Calculated properties

SCAN run on rock-salt zirconium carbide finished: mean atomic volume = 13.0 Å³ per atom; vs measured: volume = 12.98 Å³/atom (298 K, diffraction)